Task: estimate the DFT-r2SCAN result for Mn₂Rh₃Ir₂ (C2/m).
Answer: maximum sphere-projected spin moment 3.62 μB

Task: estimate the r2SCAN+U result for Ba₂FeInO₅ (Cmc2₁).
Answer: maximum sphere-projected spin moment 3.67 μB and E(best non-AM order) − E(best AM order) -75 meV per magnetic atom

Task: estimate the DFT-r2SCAN result for LaCoIn (Pnma).
Answer: maximum sphere-projected spin moment 1.61 μB and E(best non-AM order) − E(best AM order) -44 meV per magnetic atom

Q: What does DFT-r2SCAN give for Hf3CrB7 (Cmcm)?
A: The maximum sphere-projected spin moment is 1.04 μB.

Task: estimate the DFT-r2SCAN result for EuNi₂P₄ (Fddd).
Answer: maximum sphere-projected spin moment 6.74 μB

Task: estimate the r2SCAN+rVV10 result for BaMnSe₃ (P6₃/mmc).
Answer: maximum sphere-projected spin moment 3.17 μB and E(best non-AM order) − E(best AM order) -18 meV per magnetic atom

Q: What does DFT-r2SCAN give for Fe₃N₂ (Pbcm)?
A: The maximum sphere-projected spin moment is 2.94 μB and the E(best non-AM order) − E(best AM order) is -112 meV per magnetic atom.

Task: estimate the r2SCAN+rVV10 result for NiAl2S4 (R-3m).
Answer: maximum sphere-projected spin moment 1.42 μB

Task: estimate the r2SCAN+rVV10 result for YMnInSe₃ (Cmcm).
Answer: maximum sphere-projected spin moment 4.10 μB

Task: estimate the r2SCAN+rVV10 result for PdUCl₆ (C2/m).
Answer: maximum sphere-projected spin moment 1.21 μB

Q: What does DFT-r2SCAN give for URh₂Si₂ (I4/mmm)?
A: The maximum sphere-projected spin moment is 2.32 μB.
Measurements on URh2Si2 (I4/mmm) find an ordered moment of 1.96 μB (powder, for U, 4.2 K, neutron diffraction).

Task: estimate the DFT-r2SCAN result for Fe4ZnGa11 (P2/m).
Answer: maximum sphere-projected spin moment 1.22 μB

Task: estimate the DFT-r2SCAN result for MgCoSn (Pnma).
Answer: maximum sphere-projected spin moment 1.10 μB and E(best non-AM order) − E(best AM order) -23 meV per magnetic atom

Task: estimate the r2SCAN+U+rVV10 result for tolbachite (CuCl2) (C2/m).
Answer: maximum sphere-projected spin moment 0.58 μB
When it is measured, the ordered moment is 0.5 μB (monoclinic layered, for Cu, 2 K, neutron powder diffraction).

Q: What does r2SCAN+rVV10 give for PaSeBr (Pmmn)?
A: The maximum sphere-projected spin moment is 1.03 μB.

Task: estimate the r2SCAN+rVV10 result for Cs₂MnHfSe₄ (Fddd).
Answer: maximum sphere-projected spin moment 4.22 μB

Q: What does DFT-r2SCAN give for Ce₂MnCoSb₂O₂ (Pm)?
A: The maximum sphere-projected spin moment is 3.86 μB.

Q: What does DFT-r2SCAN give for ScMnAu4 (P4/mmm)?
A: The maximum sphere-projected spin moment is 4.21 μB.

Q: What does DFT-r2SCAN give for K₃MnH₅ (I4/mcm)?
A: The maximum sphere-projected spin moment is 3.40 μB.

Q: What does DFT-r2SCAN give for VCoGa (P6₃/mmc)?
A: The maximum sphere-projected spin moment is 0.62 μB.

Task: estimate the DFT-r2SCAN result for YFe6Ge6 (Immm).
Answer: maximum sphere-projected spin moment 2.55 μB and E(best non-AM order) − E(best AM order) -142 meV per magnetic atom
As measured, YFe6Ge6 (Cmcm) has an ordered moment of 1.88 μB (for Fe, 2 K, neutron powder diffraction).

Task: estimate the DFT-r2SCAN result for TiVSe₃ (R3̄).
Answer: maximum sphere-projected spin moment 2.13 μB

Q: What does DFT-r2SCAN give for TaNbCo₆ (Pmm2)?
A: The maximum sphere-projected spin moment is 1.68 μB.

Q: What does DFT-r2SCAN give for Ag₂TiF₇ (C2/c)?
A: The maximum sphere-projected spin moment is 0.31 μB and the E(best non-AM order) − E(best AM order) is -79 meV per magnetic atom.